Within PBE+D3, tetragonal Zn3CdS2Te2 (space group #115) (under biaxial strain of +1.6% in the (001) plane) is found to have an atomic volume of 25 Å³/atom. monoclinic Ge4Se3Te (space group #6) (under biaxial strain of -2.4% in the (001) plane) was studied in r²SCAN+rVV10, where its atomic volume equals 24 Å³/atom. tetragonal TiO2 (titanium oxide) (space group #92) (P = 4.5 GPa) was studied in MACE-MPA-0 (machine-learned potential), where its atomic volume equals 16 Å³/atom. In the lab, TiO2 (P42/mnm) at ambient pressure shows a volume of 10.41 Å³/atom (diffraction). TiNiSi2 (space group Pmn21) was studied in DFT (PBE), where its atomic volume equals 13 Å³/atom. Within r2SCAN meta-GGA, L10 PtPd is found to have an atomic volume of 15 Å³/atom. Within PET-OMat-S (machine-learned potential), tetragonal LaNaAsI (space group #123) is found to have an atomic volume of 32 Å³/atom. orthorhombic Ge3Si3N8 (space group #44) was studied in PET-OMat-S+D3(BJ) (machine-learned potential), where its atomic volume equals 9 Å³/atom. rhombohedral ScLaB2O6 (space group #148) was studied in SCAN, where its atomic volume equals 12 Å³/atom. orthorhombic Sn2La3N3O4 (space group #71) was studied in DFT (PBE), where its atomic volume equals 15 Å³/atom. Within DFT (PBE), tetragonal ZrSiS (space group #129) (under biaxial strain of +1.2% in the (001) plane) is found to have an atomic volume of 17 Å³/atom. In the lab, unstrained ZrSiS (P4/nmm) shows a volume of 16.86 Å³/atom (diffraction). Ge3Si (space group R-3m) (+3% biaxial strain in the (0001) plane) was studied in DFT (PBEsol), where its atomic volume equals 23 Å³/atom. orthorhombic PtSi (platinum silicide) (space group #59) was studied in MACE-MPA-0 (machine-learned potential), where its atomic volume equals 14 Å³/atom. When PtSi (Pnma) is measured, the volume is 14.79 Å³/atom (diffraction).